Computed values

Sr<sub>2</sub>SeS(110) slab [No. 123], 12.4 Å thin film by PBE+D3(BJ) -> ionization energy 4.55 eV
Y2ScAlO6 [R-3], (11-20) surface, 10.9 Å film by MACE-MPA-0 (machine-learned potential) -> surface energy 1.04 J/m2
MgSiO<sub>3</sub> [No. 12] by PBE (remark: doubtful) -> hole mass (harmonic mean over directions) 8.096 m_e
PdSe [P63/mmc], (11-20) surface, 3.8 Å film by PBEsol -> density of states within about 0.4 eV of the Fermi level 1.032 states/eV per atom
NaNbO<sub>3</sub>(11-20) slab [No. 161], 5.4 Å thin film by PBE -> ionization energy 5.58 eV
Mg3Al2O6 [R3m], neutral Mg vacancy (site 2 of 3), 44-atom cell, from the pure elements by RPBE (remark: doubtful: it includes the strain energy of another functional's geometry) -> defect formation energy 7.91 eV
baddeleyite (ZrO<sub>2</sub>), (001)-oriented surface, 10.4 Å thin film by HSE06@PBE -> theoretical band gap 5.46 eV; vs observed: bulk ZrO2 (P21/c): band gap = 5.5 eV
ReNCl4 [I4] by r²SCAN+rVV10 -> theoretical widest gap near the Fermi level 1.242 eV, theoretical gap between filled and empty levels 1.070 eV